Calculated properties

- FeAu (space group R-3m), alternating spin-up and spin-down (0001) planes: DFT-PBEsol DOS within ~0.4 eV of EF 1.027 states/eV per atom, largest single-site spin moment (m_max) 2.810 μB, energy relative to the ferromagnetically initialized state 28.70 meV per Fe atom; vs measured: FeAu (P4/mmm): ordered moment 2.5 μB (film, for Fe)
- Hg2Sn2STe3 (space group Pmmm): DFT (r2SCAN) cell parameter a 4.241 Å, unit-cell edge length b 6.240 Å, cell length c 8.536 Å, theoretical density 7.744 g cm⁻³, avg. NN distance rNN 2.954 Å
- Mo3W3Si2 (space group R32): DFT (r2SCAN) average volume per atom 14.7 Å³ per atom
- FePt6Pd (space group Pmm2), using the FeCo6Pd cell parameters: HISS magnetic moment per atom 0.81 Bohr magnetons per atom
- Kr (space group Im-3m): LDA+SOC (remark: doubtful) hole conductivity effective mass (directional harmonic mean) 2.691 m0
- Cr4Zn2CS (space group P-3m1): hybrid DFT (HSE06) (remark: not the ground state; doubtful: the cell isn't fully relaxed) computed energy band gap 0.00 eV
- ZrZnSnAl (space group Pmmm): DFT-PBEsol formation energy per atom -0.35 eV/atom
- WMo5N3 (space group P3m1): DFT (r2SCAN) formation energy per atom -0.28 eV/atom
- Au5Zn4Ge (space group P4/mmm): DFT (r2SCAN) DOS within ~0.2 eV of EF 0.223 states/eV per atom
- CrIr2Ni9 (space group P4/mmm): DFT (r2SCAN) formation energy per atom 0.05 eV/atom
- Rb3CrTe4 (space group I-43m): DFT (LDA) DOS within ~0.2 eV of EF 0.515 states/eV per atom, spin polarization near EF 99.88 %, largest single-site spin moment (m_max) 1.222 μB
- In5AlN4P2 (space group P3m1), +2% uniaxial deformation along [11-20], cell otherwise fixed: DFT (r2SCAN) DOS within ~0.4 eV of EF 0.078 states/eV per atom, strain energy per atom 3.062 meV per atom, longitudinal stress in uniaxial tension (+) or compression (−) 2.904 GPa